Calculated properties

[PBEsol] Hg4SSeTe2 (space group P-42m) (remark: doubtful): mean lattice thermal conductivity at 300 K = 0.373 W/(m K), lattice thermal conductivity across the c axis at 300 K = 0.400 W/(m K), lattice thermal conductivity along the c axis at 300 K = 0.317 W/(m K), mean lattice thermal conductivity at 300 K with a single isotope of each element = 0.373 W/(m K)
[optPBE-vdW] C15 LaMg2: volume = 28 Å³/atom [measured: volume = 28.49 Å³/atom (295 K, diffraction)]
[rev-vdW-DF2] Sc3Co6Cd2In (space group C2/m): magnetic moment = 0.1 μB/atom
[r2SCAN] Sn3InO (space group Pm-3m), +2% biaxial strain in the (001) plane, other dimensions held: calculated band gap = 0.0 eV
[LDA] VTi3Si2Ge2 (space group Pm) (remark: doubtful: it includes the strain energy of another functional's geometry): formation energy = -0.6 eV/atom
[HSE06+D3(BJ)] LaH2I (space group R-3m), +1.5% shear strain between [11-20] and [1-100] (remark: without LO-TO splitting): highest zone-center phonon = 1110 cm-1
[r2SCAN+rVV10] YSc3Al4Pb4 (space group Cm): density of states within about 0.4 eV of the Fermi level = 0.410 states/eV per atom
[PBEsol] ZnPbP2 (space group I-42d), lattice parameters set to ZnSnP2 values: calculated band gap = 0.0 eV
[r2SCAN] K2AuBr3Cl (space group Amm2): formation energy = -1.4 eV/atom
[HSE06] In5N2PAs2 (space group R3m), +2.4% biaxial strain in the (0001) plane, other dimensions held: density of states within about 0.2 eV of the Fermi level = 0.063 states/eV per atom, energy relative to the unstrained cell = 12.73 meV/atom, mean in-plane stress, positive in tension = 3.640 GPa
[HSE06] KLiZnTe2 (space group P3m1): calculated smallest direct gap = 1.683 eV
[PBEsol+D3(BJ)] Sn3Ge2Si (space group P3m1): density of states within about 0.2 eV of the Fermi level = 0.020 states/eV per atom